Q: What does r2SCAN give for a zirconium atom occupying a scandium lattice site (site 1 of 2) in AlIn3N6Sc2 (P3m1, trigonal) (1 in 6)?
A: The a-axis length is 3.197 Å, the lattice parameter c is 15.71 Å, the average distance from the dopant site to its 6 nearest neighbors is 2.242 Å and the change in cell volume per atom is 0.411 %.

Q: What does PBE0@PBE give for a (11-20) slab of Al2O3 (aluminum(III) oxide) (R-3, rhombohedral) (4.8 Å film)?
A: The computed Eg (direct) is 6.068 eV.
Experiment gives bulk Al2O3 (α, R-3c) a band gap of 8.8 eV (direct).

Q: What does vdW-DF2 give for a silicon atom occupying a phosphorus lattice site in SbPO4 (antimony orthophosphate) (P2_1/m, monoclinic) (1 in 4) (remark: doubtful: the moment doesn't fit the electron count, so bands are partly filled on this k-mesh)?
A: The net μ_spin per cell is 0.630 μ_B and the highest spin moment of any atom is 0.129 μ_B.

Q: What does PBE give for a neutral zinc-site vacancy in spinel dizinc stannate (Fd-3m, cubic) (28-atom cell)?
A: The net μ_spin per cell is 2 μ_B and the highest spin moment of any atom is 0.168 μ_B.

Task: estimate the PBE result for Co3Fe2Ni (Pmm2, orthorhombic).
Answer: computed band gap Eg 0.00 eV

Q: What does PBE0@PBE give for cristobalite-type boron orthophosphate?
A: The computed largest energy gap near the Fermi level is 10.33 eV and the computed energy of the lowest unoccupied state relative to the highest occupied state is 10.33 eV.

Q: What does PBE give for ilmenite CdTiO3 (R-3)?
A: The average volume per atom is 12.3 Å^3/atom.
In experiments on it, the volume is 11.85 Å³/atom (diffraction).

Q: What does PBEsol give for the (010) ordered Ga0.5Al0.5Sb surface (Pmc2_1, orthorhombic) (15.0 Å film)?
A: The ionization potential is 4.63 eV.

Task: estimate the PBEsol result for Sc2ZnO4 (Fd-3m).
Answer: mean high-frequency relative permittivity 4.553, zero-frequency electronic refractive index (directional average) 2.134 and ne − no 0.000

Task: estimate the LDA result for the (11-20) ordered HgS0.5Te0.5 surface (R3m, rhombohedral) (4.4 Å film).
Answer: ionization potential 5.35 eV

Q: What does HSE06@PBE give for a neutral tin-site vacancy (4-fold site) in GeO8Sn2Zr (I-4, tetragonal) (24-atom cell) (remark: doubtful)?
A: The computed largest energy gap near the Fermi level is 1.887 eV.

Q: What does HSE06 give for InAlAs2 (P1)?
A: The computed largest energy gap near the Fermi level is 1.442 eV and the computed energy of the lowest unoccupied state relative to the highest occupied state is 1.442 eV.

Task: estimate the LDA result for a neutral Na-on-S antisite (site 1 of 2) in KNa5S6 (Amm2) (36-atom cell).
Answer: computed largest energy gap near the Fermi level 0.467 eV and computed energy of the lowest unoccupied state relative to the highest occupied state 0.000 eV

Task: estimate the LDA result for a neutral Ti vacancy in Y2Ti2GeSi (P4mm) (24-atom cell).
Answer: density of states within about 0.4 eV of the Fermi energy 1.182 states/eV per atom

Q: What does WC give for a copper atom occupying a silver lattice site in AgNi2Sn (R-3m, rhombohedral) (under +1.6% of biaxial strain in the (111) plane, 25% Cu)?
A: The density of states within about 0.4 eV of the Fermi energy is 0.630 states/eV per atom.

Task: estimate the r2SCAN+D3(BJ) result for a carbon atom occupying a phosphorus lattice site in BrPTi (P3m1, trigonal) (1 in 9).
Answer: a-axis length 3.515 Å, lattice parameter c 5.982 Å, average distance from the dopant site to its 3 nearest neighbors 1.954 Å and change in cell volume per atom -2.274 %

Task: estimate the PBEsol result for an indium atom occupying a magnesium lattice site in ordered Mg0.5Zn0.5O (P4/mmm, tetragonal) (1 in 8).
Answer: computed largest energy gap near the Fermi level 1.208 eV and computed energy of the lowest unoccupied state relative to the highest occupied state 0.000 eV
Experiment gives Mg0.5Zn0.5O (alloy) a band gap of 4.5 eV (film, metastable solid solution).

Q: What does PBE give for ordered In0.8Al0.2Sb0.8As0.2 (P1, triclinic)?
A: The mixing enthalpy with respect to I-4 In4AlSb5 and I-4 In4AlAs5 is 6.229 meV atom⁻¹.

Q: What does PBE give for a chlorine atom occupying a selenium lattice site in rock-salt calcium monoselenide (1 in 16)?
A: The a-axis length is 5.949 Å, the average distance from the dopant site to its 6 nearest neighbors is 3.051 Å and the change in cell volume per atom is -0.782 %.

Task: estimate the PBE result for the (11-20) ordered AlAs0.5Sb0.5 surface (P3m1, trigonal) (8.4 Å film) (remark: doubtful: it includes the strain energy of another functional's geometry).
Answer: surface energy γ 0.47 J/m^2

Q: What does PBE give for an aluminum atom occupying a tantalum lattice site in 1T-tantalum(IV) selenide (under -3% of biaxial strain in the (0001) plane, 25% Al)?
A: The density of states within about 0.4 eV of the Fermi energy is 0.302 states/eV per atom.

Q: What does LDA give for Bi substituting for Sn in SnSiO4 (Cmmm) (under +2% of biaxial strain in the (001) plane ({001} on the underlying tetragonal axes), 1 in 4) (remark: doubtful: it includes the strain energy of another functional's geometry)?
A: The energy of substitution is 3.36 eV.

Task: estimate the r2SCAN result for the (11-20) Cd2MgSeTe2 surface (P3m1, trigonal) (8.9 Å film).
Answer: surface energy γ 0.29 J/m^2

Task: estimate the MACE-MPA-0+D3(BJ) (machine-learned potential) result for the (11-20) GaInS3 surface (R3c, rhombohedral) (6.4 Å film).
Answer: surface energy γ 0.51 J/m^2

Task: estimate the PBE+D3(BJ) result for a sheet of HfZrS4 (C2/m) (2 layers).
Answer: mean nearest-neighbour distance 2.544 Å, geometric thickness (center to center of the outermost atoms) 8.695 Å and mean layer spacing 5.766 Å

Task: estimate the LDA result for the (100) surface of TaMoN (P4/nmm) (4.6 Å film).
Answer: density of states within about 0.2 eV of the Fermi energy 0.697 states/eV per atom

Task: estimate the rev-vdW-DF2 result for a free-standing 2D crystal of Bi4S5Sb2Te4 (remark: doubtful: it includes the strain energy of another functional's geometry).
Answer: E_mix (reference: Bi4Sb2Te9 and Bi4Sb2S9 sheets of the same type) 39.11 meV atom⁻¹

Q: What does PBEsol give for the (110) BNbO4 surface (I4_1/amd, tetragonal) (8.8 Å film)?
A: The mean nearest-neighbour distance is 1.569 Å, the vertical distance between the film's topmost and bottommost nuclei is 8.367 Å and the closest atom–atom distance is 1.458 Å.

Q: What does LDA give for a free-standing 2D crystal of δ-CdI2O6 (2 layers)?
A: The electron affinity (EA) is 3.36 eV.

Q: What does LDA give for a sheet of TaZrS4 (P2/m) (2 layers)?
A: The work function is 5.51 eV.

Q: What does PBE+D3(BJ) give for TiPtSe4 (C2/m)?
A: The average volume per atom is 20.8 Å^3/atom.

Task: estimate the revPBE result for a phosphorus atom occupying a selenium lattice site in umangite (Cu3Se2) (12.5% P) (remark: doubtful: the average over energy may be far from the value at the Fermi level itself, and can even change the other way).
Answer: density of states within about 0.4 eV of the Fermi energy 0.537 states/eV per atom